DD-PBE0 predicts that LiCdSeCl (R3m) (lattice parameters set to LiMgSeCl values) has a computed band gap of 3.05 eV.
DD-r2SCANH gives 2H-WSe2 (P63/mmc) (at 4.5 GPa) a computed band gap of 1.15 eV. Experimentally, WSe2 (2H, P63/mmc) at ambient pressure has a band gap of 1.2 eV.
rSCAN predicts that ordered In₁.₅Al₀.₅O₃ (P6̄m2) (ε_[112̄0] = +0.8%, uniaxial) has a computed band gap of 1.76 eV.
HSEsol gives Y₂Co₂Te (P6̄m2) a computed band gap of 0.00 eV.
DD-r2SCANH gives AgSc₂AsSe₂ (I4̄m2) a computed band gap of 2.14 eV.
HSE06 predicts that SnZnS2 (R3m) (+1.5% biaxial strain in the (0001) plane) has a computed band gap of 1.60 eV.
HSE06 predicts that HgBi2F8 (C2/m) has a computed band gap of 4.80 eV.
optB88-vdW gives RuWO₅ (Amm2) a computed band gap of 0.00 eV.
B3PW91 predicts that CS₂ (Cmce) (at a pressure of 6 GPa) has a computed band gap of 3.25 eV.
mTASK predicts that CsAuZnTe₂ (Cmme) has a computed band gap of 2.46 eV.
PBEsol predicts that CrAl (Cmcm) has a computed band gap of 0.00 eV.
B3LYP gives SrAg₆F₈ (R3̄) a computed band gap of 2.77 eV.